First-principles data

| Formula | Symmetry | System | experiment | Method | Remark | Average volume per atom [Å³ per atom] |
|---|---|---|---|---|---|---|
| hexagonal KAlPH | P6₃mc, hexagonal | - | - | PET-OMat-S (machine-learned potential) | - | 20.7 |
| tetragonal Cs₂ThBr₅I | I4mm, tetragonal | - | - | r²SCAN | - | 42.3 |
| tetragonal Fe₃N₂ | I4/mmm, tetragonal | uniaxially strained by +1.5% along [100] | - | r²SCAN | not the ground state; doubtful: the cells may be in different spin or electronic states, so their differences needn't come from the stated change | 9.9 |
| tetragonal ordered MnIn₀.₅Al₀.₅ | P4/mmm, tetragonal | - | - | HSE | doubtful | 18.0 |
| cubic W | Pm3̄n, cubic | uniaxially strained by -0.5% along [110] | unstrained W (Pm-3n): volume = 16.42 Å³/atom (diffraction) | GFN1-xTB (tight binding) | - | 17.7 |
| AgZn2GaSe4 | I-42m | -2.4% uniaxial strain along [110] | - | PET-OMat-S+D3(BJ) (machine-learned potential) | - | 23.5 |
| monoclinic Cs₂Zn₂SnTe₄ | C2/m, monoclinic | - | - | LDA | - | 33.7 |
| rhombohedral Mg₂HfTiO₆ | R3, rhombohedral | - | - | rSCAN | - | 10.6 |
| NiAs-type BaO | P6₃/mmc, hexagonal | uniaxially strained by +2.4% along [11̄00] | - | r²SCAN | - | 20.7 |
| Sn2TiO4 | P-3m1 | - | - | BEEF-vdW | - | 17.8 |
| tetragonal NbV₂Pd₃ | P4/mmm, tetragonal | - | - | MACE-MPA-0 (machine-learned potential) | - | 14.9 |
| trigonal AlGa₃P₂As₂ | P3m1, trigonal | at 4 GPa | - | GFN1-xTB (tight binding) | - | 21.5 |
| AlB2-type ZrB₂ | P6/mmm, hexagonal | - | volume = 10.18 Å³/atom (diffraction) | PET-OMAD-S (machine-learned potential) | - | 10.1 |
| trigonal TiSi₄C₅ | P3m1, trigonal | - | - | SevenNet-0 (machine-learned potential) | - | 11.0 |
| AlZrZn2 | P4/mmm | - | - | GGA-PBEsol | - | 16.3 |
| zinc-blende ZnS | - | - | volume = 19.84 Å³/atom (diffraction) | WC | - | 19.6 |
| ecandrewsite (ZnTiO₃) | - | (0001) biaxial strain, ε = +1.2% | - | PET-OMat-S (machine-learned potential) | - | 10.9 |
| tetragonal Pb₄CdS₃Se₂ | I4mm, tetragonal | - | - | r²SCAN | - | 26.7 |
| orthorhombic Tl₂Au₂Se₃S | Amm2, orthorhombic | - | - | GGA-PBEsol | - | 25.5 |
| orthorhombic TaNbSiGe | Pmm2, orthorhombic | - | - | GGA-PBEsol | - | 16.1 |
| orthorhombic YTeBr | Pmmn, orthorhombic | - | - | HSE06+D3 | - | 35.4 |
| monoclinic Hf₂TiS₄Se₂ | Cm, monoclinic | - | - | HSE06+D3(BJ) | - | 21.0 |
| trigonal CsLiZnO₂ | P3m1, trigonal | - | - | r²SCAN | - | 14.8 |
| orthorhombic Ca₈N₂P₂TeSe | Amm2, orthorhombic | - | - | MACE-MPA-0 (machine-learned potential) | - | 23.7 |